Calculated properties

* rutile SnO2 (P42/mnm, tetragonal), +0.75% biaxial strain parallel to (100): PBEsol V/N 12.3 Å^3/atom; vs lab value: unstrained SnO2 (P42/mnm): volume 11.97 Å³/atom (diffraction)